compound; symmetry; case; functional; remark; result; expt.
α-quartz SiO2; P3221; -1% biaxial strain in the (0001) plane; Tersoff (force field); -; atomic volume 13.6 A^3/atom; unstrained SiO2 (P3121): volume = 12.58 Å³/atom (diffraction)
ordered Cd0.5Zn0.5O; Cm; -0.75% (001) biaxial strain; GGA-PBE; -; "E_strained − E_unstrained 0.633 meV per atom; average in-plane stress (σxx + σyy)/2 (tensile > 0) -0.903 GPa"; -
ZrS2; I41/amd; -; r2SCAN meta-GGA; -; theoretical band gap Eg 0.50 eV; ZrS2 (P-3m1): band gap = 1.82 eV
delta′-Ti2N; I4_1/amd; -1.5% (001) biaxial strain; optB88-vdW; -; D(EF) 0.374 states/eV per atom; -
galena (PbS); Fm-3m; +1% (001) biaxial strain; PET-OMat-S (machine-learned potential); without LO-TO splitting; highest phonon wavenumber at q = 0 (without LO–TO splitting) 44 cm^-1; unstrained PbS (Fm-3m): highest zone-centre phonon = 65.04 cm⁻¹ (300 K, zone-centre TO phonon)
BaTiO3; Amm2; -0.5% biaxial strain in the (001) plane; rigid-ion Morse (force field); doubtful; "E_strained − E_unstrained 0.698 meV per atom; average in-plane stress (σxx + σyy)/2 (tensile > 0) -1.756 GPa"; -
4H-Ge; P63/mmc; +1.12% shear strain between [1-100] and [0001]; PET-OMat-S (machine-learned potential); without LO-TO splitting; highest phonon wavenumber at q = 0 (without LO–TO splitting) 278 cm^-1; unstrained Ge (diamond type, Fd-3m): highest zone-centre phonon = 301 cm⁻¹ (Raman scattering)
CuInI4 (copper indium iodide); P2/m; -; r2SCAN+D4; -; formation energy -0.64 eV/atom; -
EuO; Fm-3m; -1% uniaxial strain along [111]; DFT-LDA; doubtful; "average DOS within approximately ±0.2 eV of the Fermi level 0.760 states/eV per atom; degree of spin polarisation around EF 82.17 %"; -
spinel Sn3N4; Fd-3m; -; GLLB-SC; doubtful; hole effective mass mh* harmonically averaged over directions 0.912 m₀; -
CdHgSSe; P3m1; -; MACE-MPA-0 (machine-learned potential); -; atomic volume 28.6 A^3/atom; -
In3GaPSb3; Pmm2; ε_[001] = +1.2%, uniaxial; GGA-PBE; -; "maximum first-shell In–neighbour separation r_max 2.841 Å; mean transverse normal strain -0.397 %"; -
GeSc2Se2Te2; I-4m2; +1% biaxial strain in the (001) plane; r2SCAN meta-GGA; -; "hole effective mass mh* harmonically averaged over directions 0.243 m₀; E_strained − E_unstrained 2.182 meV per atom; average in-plane stress (σxx + σyy)/2 (tensile > 0) 1.367 GPa"; -
Sb2PI; R-3m; P = 4.5 GPa; PET-OMat-S (machine-learned potential); -; atomic volume 25.3 A^3/atom; -
ordered RuBr1.5I1.5; Amm2; +1.6% (100) biaxial strain; PBE+rVV10L; -; average DOS within approximately ±0.2 eV of the Fermi level 0.768 states/eV per atom; -
ScYGaN3 (scandium yttrium gallium nitride); P3m1; -; PET-OMAD-S (machine-learned potential); without LO-TO splitting; highest phonon wavenumber at q = 0 (without LO–TO splitting) 627 cm^-1; -